First-principles data

Au8CuAg7F32 [I422, no. 97]; PBE0; enthalpy of formation: -1.18 eV per atom
Al4CoMg [Cmcm, no. 63]; DFT-r2SCAN; net spin moment: 0.00 μB per atom
Zr2Ba3S7 [I4/mmm, no. 139]; r²SCAN+rVV10; modulus of rigidity: 35 GPa; Young's modulus: 88 GPa [lab value: Zr2Ba3S7 (P42/mnm): Young's modulus 69 GPa (nanoindentation of a single crystal)]
YP5 [P21/m]; DFT-HSE06; computed E_g^dir: 1.36 eV
In3TeS3 [I-43m], (100) surface; RPBE; DFT (RPBE) adsorption energy for H*: 0.48 eV; ΔE_OH* (RPBE): 0.33 eV; RPBE adsorption energy difference ΔE_H − ΔE_OH: 0.14 eV
Li2Co3B2 [Pbam]; DFT-r2SCAN; net spin moment: 0.00 μB per atom
Al10Ge2O19 [Cmc21, no. 36]; the study of doping limits (r²SCAN, against HSE06's band edges); E_CBM − E_pin for n-type doping: 2.24 eV; p-type doping limit above the VBM: 2.16 eV
BaCdSe2 [Pnma]; r²SCAN+rVV10; modulus of rigidity: 21 GPa; Young's modulus: 53 GPa
Ti3Ba3O8 [C2/m, no. 12], element: H; the filling of voids (a learned potential's choice of filling); hydrogen uptake in atoms per formula unit: 1
InKTe2 [I4/mcm, no. 140], neutral potassium-site vacancy (V_K); r²SCAN+rVV10 with the RPA's correction; energy to create a vacancy of the most electropositive constituent (RPA-corrected): 3.25 eV
Hf3Ca2O8 [C2/m, no. 12], neutral oxygen-site vacancy (V_O); DFT-r2SCAN; vacancy-induced change in total magnetic moment: 0.00 Bohr magnetons
Rh3NiCe2 [R-3m, no. 166]; r²SCAN+rVV10; V/N: 16.8 Å^3/atom
RhMnSm2O6 [P21/c, no. 14]; DFT-HSE06 (remark: 4f levels left out); computed bandgap energy: 2.11 eV
2H-LaBr2 [P63/mmc]; r²SCAN+rVV10; density: 4.93 g/cm³; energy relative to competing phases: 19 meV/atom; cohesive energy per atom: 4.46 eV per atom
V4Ti2O9 [P-3c1, no. 165]; r²SCAN+rVV10; density: 4.87 g/cm³; energy relative to competing phases: -13 meV/atom; cohesive energy per atom: 6.61 eV per atom
Pb2SiO6 [C2/c, no. 15]; DFT-r2SCAN; modulus of rigidity: 17 GPa; Young's modulus: 46 GPa
Li8Te2O9 [P-1, no. 2]; DFT-HSE06; computed E_g^dir: 4.79 eV; computed E_g (with SOC): 4.60 eV
Ni3Cu4Zn [C2/m]; DFT-r2SCAN; V/N: 11.2 Å^3/atom
Y6As5Te [C2/m]; r²SCAN+rVV10; enthalpy of formation: -1.82 eV per atom
IrNi3La2 [R-3m, no. 166]; DFT-r2SCAN; density: 10.57 g/cm³; energy relative to competing phases: 20 meV/atom; cohesive energy per atom: 5.25 eV per atom; DOS at E_F: 0.71 per eV per atom
(001)-oriented BeMo2B surface [Amm2, no. 38]; DFT-r2SCAN; surface energy γ: 3.03 J m-2
Mg(AsF6)2 [P-4m2]; HSE06+D3; computed bandgap energy: 7.80 eV
ZnTiNb2O8 [P2]; DFT-HSE06; net spin moment: 0.00 μB per atom
Nb2ScB6 [P6/mmm, no. 191]; r²SCAN+rVV10; density: 5.85 g/cm³; energy relative to competing phases: 1 meV/atom; cohesive energy per atom: 7.09 eV per atom; DOS at E_F: 0.21 per eV per atom